Calculated properties

| Compound | Symmetry | Case | Theory | Remark | Result | measured |
|---|---|---|---|---|---|---|
| monoclinic KAuCdS<sub>2</sub> | P2/c | +1% uniaxial strain along [100], other dimensions held | vdW-DF | - | computed minimum direct energy gap 2.607 eV | - |
| rhombohedral BaSrLa<sub>2</sub>N<sub>2</sub>O<sub>2</sub> | R3m | R3m order with 40% unlike pairs | SevenNet-l3i5 (machine-learned potential) | - | average volume per atom 19.2 Å³ per atom | - |
| orthorhombic La<sub>2</sub>MnCuSi<sub>4</sub> | Amm2 | - | r2SCAN | - | N(E) within ~0.2 eV of E<sub>F</sub> 0.416 states/eV per atom; spin polarisation of the electronic states near the Fermi level -45.02 %; largest local magnetic moment (spin contribution) 2.783 μB | - |
| Ga5AlN3As3 | Cm | - | PET-MAD-S 1.6 (machine-learned potential) | without LO-TO splitting | highest phonon wavenumber at q = 0 (without LO–TO splitting) 615 cm-1 | - |
| triclinic C<sub>12</sub>H<sub>10</sub>Cl<sub>2</sub>HgN<sub>2</sub>O<sub>4</sub> | P-1 | - | rVV10 | - | average volume per atom 11.1 Å³ per atom | volume 11.63 Å³/atom (298 K, diffraction) |
| 1T-Lu2CCl2 | P-3m1 | - | PBEsol+U+SOC | - | computed minimum direct energy gap 0.924 eV | - |
| tetragonal Co<sub>5</sub>Ni<sub>4</sub> | I4/mmm | - | BEEF-vdW | - | computed band-gap energy 0.00 eV | - |
| tetragonal CaMoMnP<sub>2</sub> | I-4m2 | - | PBEsol+DMFT | - | largest long-lived d-shell local moment in the paramagnetic state 2.255 μB; largest instantaneous d-electron local moment 2.743 μB | - |
| tetragonal CoPt<sub>5</sub>Cu<sub>4</sub> | P4/mmm | - | EAM (force field) | - | average volume per atom 12.8 Å³ per atom | - |
| tetragonal YTiTaO<sub>6</sub> | P4<sub>2</sub>nm | - | SOGGA | - | average volume per atom 12.0 Å³ per atom | - |
| tetragonal Zr<sub>4</sub>O<sub>4</sub>TeS<sub>3</sub> | I4mm | - | LDA (VWN) | - | harmonic average of the effective mass of holes over crystal directions 0.523 m0 | - |
| hexagonal PdSn | P6/mmm | - | LDA | doubtful | N(E) within ~0.2 eV of E<sub>F</sub> 0.561 states/eV per atom | - |
| Nb3Co2Cu | P4/mmm | - | MACE-MPA-0 (machine-learned potential) | - | lowest Γ-point phonon frequency excluding acoustic modes (imaginary reported as negative) 70.72 cm-1 | - |
| MnGe2 | P4/mmm | no spin | r2SCAN | - | N(E) within ~0.4 eV of E<sub>F</sub> 0.723 states/eV per atom; energy relative to the FM-initialized state 317.4 meV per Mn atom | - |
| rhombohedral AlAuF<sub>6</sub> | R-3 | - | WC | doubtful: a missing or small moment may come from starting with too little spin, or none | N(E) within ~0.2 eV of E<sub>F</sub> 1.285 states/eV per atom | - |
| orthorhombic SrCo<sub>2</sub>Ga<sub>5</sub> | Immm | - | PET-OMat-S (machine-learned potential) | - | Hill-averaged shear modulus G<sub>H</sub> 34.69 GPa; polycrystalline Young's modulus (Hill) 88.64 GPa; Poisson's ratio (Hill) 0.278; longitudinal wave velocity of the polycrystalline aggregate 4.182 km s⁻¹; polycrystalline transverse sound velocity 2.321 km s⁻¹; θ<sub>D</sub> from the mean sound velocity 294.4 K | - |
| tetragonal Lu<sub>2</sub>Ge<sub>2</sub>O<sub>7</sub> | - | - | r2SCAN+D3(BJ)-ATM | - | formation enthalpy -2.85 eV/atom | - |
| rhombohedral Rb<sub>2</sub>Sn<sub>2</sub>O<sub>3</sub> | R-3m | - | LDA | - | computed band-gap energy 0.95 eV | - |
| orthorhombic SnO | Pca2<sub>1</sub> | +1.5% uniaxial strain along [100] | rev-vdW-DF2 | - | average volume per atom 19.8 Å³ per atom | unstrained SnO (P4/nmm): volume 18.13 Å³/atom (296 K, diffraction) |
| rhombohedral NiB<sub>4</sub> | R-3m | +1.6% biaxial strain in the (0001) plane, other dimensions held | HSE06 | - | N(E) within ~0.2 eV of E<sub>F</sub> 0.107 states/eV per atom; strain energy 6.211 meV/atom; mean in-plane normal stress in the tension-positive convention 8.360 GPa | - |
| C18H4Cl4As4S4 | P-1 | - | rVV10 | doubtful: the cells may differ in a second way, such as a distortion that only some of them made, so their differences needn't come from the stated change | harmonic average of the effective mass of holes over crystal directions 3.125 m0 | - |
| rhombohedral Sc<sub>4</sub>InY<sub>2</sub>P<sub>7</sub> | R-3m | at 4.5 GPa | PBEsol | - | N(E) within ~0.4 eV of E<sub>F</sub> 0.180 states/eV per atom | - |
| BSb | P42/mnm | +3.6% shear strain between [110] and [001] | SOGGA11-X | - | computed minimum direct energy gap 2.913 eV | - |
| COTe | R3m | - | vdW-DF3-opt1 | - | average volume per atom 25.6 Å³ per atom | - |
| orthorhombic PbGa<sub>2</sub>Te<sub>4</sub> | Cccm | - | HSE06@PBE | - | computed minimum direct energy gap 1.382 eV | - |
| hexagonal Nb<sub>3</sub>GeO<sub>6</sub> | P6<sub>3</sub>22 | +0.8% biaxial strain in the (0001) plane | optPBE-vdW | - | average volume per atom 13.7 Å³ per atom | - |
| tetragonal BaMgAsF | P4/nmm | - | evGW0@PBEsol | - | computed minimum direct energy gap 2.554 eV | - |
| orthorhombic ZrTiMo<sub>2</sub>Si<sub>2</sub> | Pmn2<sub>1</sub> | on the lattice of HfZrMo2Si2 | PET-MAD-S 1.6 (machine-learned potential) | - | bulk modulus B 147 GPa | - |
| tetragonal TiV<sub>3</sub>Cr<sub>8</sub> | P-4m2 | - | PET-OMat-S (machine-learned potential) | - | C44 76.24 GPa; Poisson's ratio (Hill) 0.352; longitudinal wave velocity of the polycrystalline aggregate 6.618 km s⁻¹; polycrystalline transverse sound velocity 3.163 km s⁻¹; θ<sub>D</sub> from the mean sound velocity 453.2 K | - |
| tetragonal SnZrO<sub>3</sub> | P4mm | -1% uniaxial strain along [110] | WC | - | computed band-gap energy 1.26 eV | - |
| triclinic Li<sub>4</sub>SnSiS<sub>6</sub> | P1 | +3% uniaxial strain along [100] | LDA | - | computed minimum direct energy gap 2.287 eV | - |
| tetragonal NbRu<sub>5</sub>Si<sub>4</sub> | P4/mmm | - | HSE06 | - | formation enthalpy -0.77 eV/atom | - |